DFT results

* barium calcium gold silicide (BaCaAu$_{4}$Si$_{4}$) (Cmmm, No. 65): HSE06 hybrid DFT calculated band gap 0.00 eV
* calcium tin iodide (CaSnI$_{4}$) (C2/m, No. 12): HSE06 hybrid DFT calculated band gap 2.80 eV
* spinel MgV2O4 (Fd-3m): GGA-PBEsol (remark: not the ground state) calculated band gap 0.00 eV
* SnPbGeTe3 (Cc): WC calculated band gap 0.40 eV
* ordered Mg$_{0.5}$Zn$_{0.5}$O (C2/m, No. 12), at 2.5 GPa: GGA-PBEsol calculated band gap 2.22 eV; vs experiment: Mg0.5Zn0.5O (alloy, P63mc): band gap 4.5 eV (film)
* ordered In$_{0.5}$Al$_{0.5}$Se (Cc, No. 9): HSE06 hybrid DFT calculated band gap 1.13 eV
* cristobalite-type BPO4 (I-4), at 4 GPa: HSE03 calculated band gap 9.50 eV
* NaICl$_{2}$ (C2/c, No. 15), +2% biaxial strain in (001), no Poisson relaxation: WC calculated band gap 1.56 eV
* double perovskite Ba$_{2}$LuSbO$_{6}$: HSE06 hybrid DFT calculated band gap 5.34 eV
* SrCu2O2 (I41/amd), -1.6% uniaxial strain along [110]: mTASK calculated band gap 2.26 eV; vs experiment: unstrained SrCu2O2 (tetragonal, I41/amd): optical gap 3.3 eV (direct, approximate)
* Ca$_{2}$Pd$_{2}$In intermetallic (Immm, No. 71), at the lattice parameters of Ca$_{2}$Pd$_{2}$Ag: SCAN+rVV10 calculated band gap 0.00 eV
* Ge$_{2}$C (I$\bar{4}$m2, No. 119): GFN1-xTB (tight binding) calculated band gap 0.00 eV
* CaZn2Ge2 (C2/m): HSE06 hybrid DFT calculated band gap 0.00 eV
* magnesium bismuth oxide (Mg$_{4}$Bi$_{2}$O) (I4/mmm, No. 139): HSEsol calculated band gap 0.32 eV
* KIrSe2 (R3m): revPBE0 calculated band gap 2.69 eV
* Y$_{2}$BiSbS$_{6}$ (Pm, No. 6): HSE06 hybrid DFT calculated band gap 1.42 eV
* NaLuO2 (P63/mmc), at 4 GPa: DSH calculated band gap 7.29 eV
* VReS3Te (P3m1): HSE06+D3(BJ) calculated band gap 0.00 eV
* AlTaO$_{4}$ (aluminium tantalate) (Cmmm, No. 65): HSE06 hybrid DFT calculated band gap 3.41 eV
* tantalum chromium nitride (TaCr$_{2}$N) (Cmmm, No. 65): DFT-LDA calculated band gap 0.00 eV
* Zr$_{2}$N$_{2}$S (P$\bar{3}$m1, No. 164), -2.4% [0001] uniaxial strain, lateral dimensions fixed: HSE06 hybrid DFT calculated band gap 1.50 eV; vs experiment: Zr2N2S (P63/mmc): optical gap 2.9 eV (film, nanostructure, 99 nm, ellipsometry)
* AlB$_{2}$N$_{3}$ (P6$_{3}$mc, No. 186): HSE06 hybrid DFT calculated band gap 5.31 eV
* PdCu$_{2}$Ag intermetallic (P4/mmm, No. 123), at the lattice parameters of PdCu$_{2}$In: HSE06 hybrid DFT calculated band gap 0.00 eV
* PbSiS4 (I-4): mTASK calculated band gap 1.56 eV
* MgZrRuCu intermetallic (P4mm, No. 99): r2SCAN meta-GGA calculated band gap 0.00 eV
* Ga$_{4}$NP$_{2}$Sb (P3m1, No. 156), ε_[1$\bar{1}$00] = +2%, uniaxial: HISS calculated band gap 0.00 eV
* lanthanum aluminum oxide (La$_{3}$AlO) (P4/mmm, No. 123): SCAN+rVV10 calculated band gap 0.00 eV
* ZrTiGeSi$_{3}$ (C2, No. 5): PBEsol+DMFT calculated band gap 0.00 eV
* barium indium oxide (BaIn$_{2}$O$_{4}$) (I4$_{1}$/amd, No. 141), at the lattice parameters of BaAu$_{2}$O$_{4}$: HISS+SOC calculated band gap 4.03 eV; vs experiment: unstrained BaIn2O4 (monoclinic, P21/c): band gap 2.8 eV (powder, diffuse reflectance)
* vanadium molybdenum nitride (VMo$_{3}$N$_{4}$) (P$\bar{6}$m2, No. 187), [0001]–[1$\bar{1}$00] shear strain: +3.6%: HISS calculated band gap 0.00 eV
* Ti$_{2}$WC$_{2}$Si (P$\bar{6}$m2, No. 187): GGA-PBEsol calculated band gap 0.00 eV
* cadmium lead fluoride (CdPbF$_{6}$) (R$\bar{3}$, No. 148): HSE12s calculated band gap 4.70 eV